DFT results

Calculations on trigonal Mo2TiSe6 [P-31m, No. 162] with PBEsol+DMFT yield a calculated bandgap of 0.00 eV. With DFT-HSE06, we obtain for monoclinic MgCuAgZn6 [Cm, No. 8] (+0.75% biaxial strain in the (010) plane) a calculated bandgap of 0.00 eV. Calculations on hexagonal InBi2 [P6/mmm, No. 191] (+0.8% uniaxial strain along [1-100]) with DFT (LDA) yield a calculated bandgap of 0.00 eV. With HSE12s, we obtain for cubic ordered Ga0.5Al0.5Ni [Fm-3m, No. 225] a calculated bandgap of 0.00 eV. Calculations on orthorhombic BiAlPAs [Pmm2, No. 25] with DFT-PBEsol yield a calculated bandgap of 0.00 eV. In experiments on MgTe (F-43m), the band gap is 3.67 eV (2 K). Calculations on tetragonal MgTe [P4_2/mnm, No. 136] with vdW-DF-C09 yield a calculated bandgap of 2.50 eV. Calculations on orthorhombic BaGa2Te4 [Cccm, No. 66] with AM05 yield a calculated bandgap of 0.57 eV. Calculations on rhombohedral Al6NAs5 [R3, No. 146] with DFT-HSE06 yield a calculated bandgap of 1.23 eV.